Simulation summary

When Ti3Bi3O11 (space group #201) is calculated with PBEsol, the cell volume per atom is 11.6 Å^3/atom.
When AlMo3Ge5 (space group #5) (without spin polarization) is calculated with r2SCAN, the cell volume per atom is 15.0 Å^3/atom.
When ZnGe2Se (space group #31) is calculated with HSE06, the cell volume per atom is 23.4 Å^3/atom.
When IrPSe (space group #198) is calculated with HSE06, the cell volume per atom is 16.2 Å^3/atom.
As measured, PtZrSi (Pnma) has a volume of 16.17 Å³/atom (295 K, diffraction). We ran r2SCAN on PtZrSi (space group #216) and found that its cell volume per atom is 19.0 Å^3/atom.
When BeRuGe (space group #129) is calculated with r2SCAN, the cell volume per atom is 12.4 Å^3/atom.
We ran r2SCAN on Zr3Li2N4 (space group #186) (without spin polarization) and found that its cell volume per atom is 11.1 Å^3/atom.
When Ta2Nb2V7Ge (space group P-3m1) is calculated with PBEsol, the cell volume per atom is 14.6 Å^3/atom.
When Tl2HgS4 (space group P212121) is calculated with r2SCAN+rVV10, the cell volume per atom is 25.6 Å^3/atom.
When CsBC5 (space group #187) is calculated with HSE06, the cell volume per atom is 14.3 Å^3/atom.
We ran r2SCAN+rVV10 on VTl5O5 (space group #1) (without spin polarization) and found that its cell volume per atom is 20.0 Å^3/atom.
We ran r2SCAN on IrAlZnO4 (space group #74) and found that its cell volume per atom is 10.4 Å^3/atom.
We ran r2SCAN on Bi5MgLa3 (space group #193) and found that its cell volume per atom is 30.8 Å^3/atom.
We ran r2SCAN on Al5Ga2Rh4Cr2 (space group #166) and found that its cell volume per atom is 14.3 Å^3/atom.
When Mg4NiO5 (space group R-3m) is calculated with r2SCAN+U, the cell volume per atom is 9.3 Å^3/atom.
As measured, GaO2H (Pnma) has a volume of 8.19 Å³/atom (diffraction). When GaO2H (space group #31) is calculated with r2SCAN, the cell volume per atom is 11.1 Å^3/atom.
When Gd2MnAl3 (space group R-3m) is calculated with r2SCAN, the cell volume per atom is 20.4 Å^3/atom.
We ran r2SCAN on Ta16B15 (space group C2) and found that its cell volume per atom is 11.6 Å^3/atom.
We ran r2SCAN on Sc2CO (space group #166) and found that its cell volume per atom is 12.0 Å^3/atom.
Experimentally, BaAl2Ge2 (I4/mmm) has a volume of 23.56 Å³/atom (diffraction). When BaAl2Ge2 (space group I4/mmm) is calculated with r2SCAN, the cell volume per atom is 23.8 Å^3/atom.
We ran r2SCAN on Zr3B4N (space group #166) and found that its cell volume per atom is 10.8 Å^3/atom.
We ran r2SCAN+rVV10 on HfLu3Te4 (space group #221) and found that its cell volume per atom is 26.3 Å^3/atom.
When Nb3TiO8 (space group #115) is calculated with r2SCAN, the cell volume per atom is 12.9 Å^3/atom.
When Fe8K2CsTe8 (space group #8) is calculated with r2SCAN, the cell volume per atom is 28.4 Å^3/atom.